In experiments on Mg2V2O7 (P-1), the static permittivity is 10.5 (polycrystal, microwave dielectric measurement). We ran r2SCAN meta-GGA on Mg2V2O7 (C2/m, No. 12) (remark: doubtful: two programs disagree under PBEsol) and found that its static dielectric constant κ is 40.5.
We ran DFT (PBEsol) on Rb4HgSb2 (R-3m, No. 166) and found that its harmonic average of the effective mass of holes over crystal directions is 1.693 mₑ, its isotropic shear modulus μ (Hill approximation) is 5.35 GPa, its Hill-averaged Young's modulus is 13.99 GPa, its C11 is 20.84 GPa and its C12 is 7.40 GPa.
When SrPbFeBiO6 (F-43m) is calculated with SCAN (remark: not the ground state), the net magnetization is 0.31 μB per atom.
When CaAg3Al2 (Cmmm, No. 65) is calculated with vdW-DF2, the enthalpy of formation is -0.28 eV atom⁻¹.